Simulation summary

With LDA (VWN), we obtain for trigonal SSe3W2 (P3m1) (-1.5% uniaxial strain along [1-100]) a calculated min. direct gap of 1.385 eV.
Calculations on monoclinic Li2O3S (Cc) with HSE06@PBE yield a calculated bandgap energy of 6.31 eV.
Calculations on hexagonal As2Co2IrNi (P-62m) (-1% biaxial strain in the (0001) plane) with MACE-MPA-0 (machine-learned potential) yield an elastic strain energy of 1.996 meV atom⁻¹ and a direction-averaged in-plane stress σip (positive for tension) of -2.469 GPa.
Calculations on trigonal Al4SSe3 (P3m1) with r²SCAN+D3(BJ)-ATM yield a lowest zone-centre optic mode frequency (negative when imaginary) of 20.77 cm-1 and an average high-frequency dielectric constant of 5.717.
Calculations on chromite (FeCr2O4) (-2% uniaxial strain along [110]) with GGA-PBEsol yield a calculated bandgap energy of 0.00 eV. As measured, unstrained FeCr2O4 (Fddd) has a band gap of 2.5 eV (single crystal, 10 K, optical conductivity onset from reflectivity).
With rev-vdW-DF2, we obtain for rhombohedral BiGaSb2Te6 (R3m) (on the lattice of BiInSb2Te6) a density of states N(E) averaged over approximately EF ± 0.2 eV of 0.180 states/eV per atom.
Calculations on monoclinic AlAsGaP (Cm) (+1.5% uniaxial strain along [100]) with PET-OMat-S (machine-learned potential) yield a volume of 22.4 Å3/atom.
Calculations on trigonal Ge3Sn4Ta (P3m1) with SevenNet-l3i5 (machine-learned potential) yield a formation energy of 0.40 eV atom⁻¹.
Calculations on orthorhombic CoMnNi5Pd (Pmm2) with GGA-PBEsol yield a length of lattice vector a of 3.542 Å, a unit-cell edge length b of 3.557 Å, a lattice parameter c of 7.097 Å, a mass density of 9.541 g cm⁻³ and a mean distance to the closest neighbouring atom of 2.479 Å.
With PW91, we obtain for orthorhombic AlO2Se2V (Cmmm) a density of states N(E) averaged over approximately EF ± 0.2 eV of 0.598 states/eV per atom, a degree of spin polarisation around EF of 67.15 % and a largest atomic spin magnetic moment of 1.463 Bohr magnetons.
Calculations on cubic Ni4O8SnTi (F-43m) with GGA-PBEsol (remark: not the ground state) yield a largest atomic spin magnetic moment of 1.507 Bohr magnetons.
Calculations on MgZnGe2O6 (R3) (on the lattice of MgZnSn2O6) with GGA-PBEsol yield a mean distance to the closest neighbouring atom of 1.973 Å and a ⟨dNN⟩ (Ge site, 6-fold coordination) of 1.983 Å.